Calculated properties

* TiN: GFN1-xTB (tight binding) bulk modulus 236 GPa [experimental value: bulk modulus = 318 GPa (rock-salt)]
* rhombohedral NaNCO in R3m, #160: MACE-MPA-0 (machine-learned potential) volume 15.0 Å³ per atom [experimental value: volume = 13.93 Å³/atom (diffraction)]
* tetragonal Ni2HfSi2 in I4/mmm, #139: LDA calculated band gap 0.00 eV
* trigonal CdMgS2 in P3m1, #156, +1.5% uniaxial strain parallel to [0001]: GLLB-SC calculated smallest direct gap 3.645 eV
* hexagonal BaAgAs in P-6m2, #187: PBEsol energy of formation -0.79 eV per atom
* GaP, in the unit cell of GaAs: LDA calculated band gap 0.89 eV [experimental value: unstrained GaP (zinc blende, F-43m): band gap = 2.26 eV (indirect)]
* ZnTe: PBEsol bulk modulus 52 GPa [experimental value: bulk modulus = 52 GPa]
* rhombohedral CSi3 in R3m, #160: SCAN calculated band gap 0.00 eV
* hexagonal Pt3Zr in P6_3/mmc, #194: PET-OMat-S (machine-learned potential) volume 16.6 Å³ per atom [experimental value: Pt3Zr (Pm-3m): volume = 15.88 Å³/atom (diffraction)]
* rock-salt SrS in Fm-3m, -1.5% biaxial strain in the (001) plane: PBE hole mass (harmonic mean over directions) 0.512 m_e
* ω-Ti: PBEsol density of states within about 0.2 eV of the Fermi level 0.953 states/eV per atom, mean Fermi velocity 2.329 10⁵ m/s, shear modulus (Hill average) 63.83 GPa, Young's modulus (Hill average) 162.6 GPa, energy relative to the hcp structure -13.81 meV/atom, Poisson's ratio (Hill average) 0.273 [experimental value: shear modulus = 60 GPa (polycrystal, resonant ultrasound), Young's modulus = 152 GPa (polycrystal, resonant ultrasound); Ti (α hcp, P63/mmc): Poisson's ratio = 0.32]
* cubic AgMgSb in F-43m, #216, under an applied pressure of 3 GPa: PBEsol elastic constant C44 38.10 GPa, Poisson's ratio (Hill average) 0.363, longitudinal speed of sound in a polycrystal 4.199 km/s, transverse speed of sound in a polycrystal 1.950 km/s, elastic Debye temperature 234.4 K [experimental value: AgMgSb (I-4c2) at ambient pressure: longitudinal speed of sound = 3.36 km/s, transverse speed of sound = 1.715 km/s]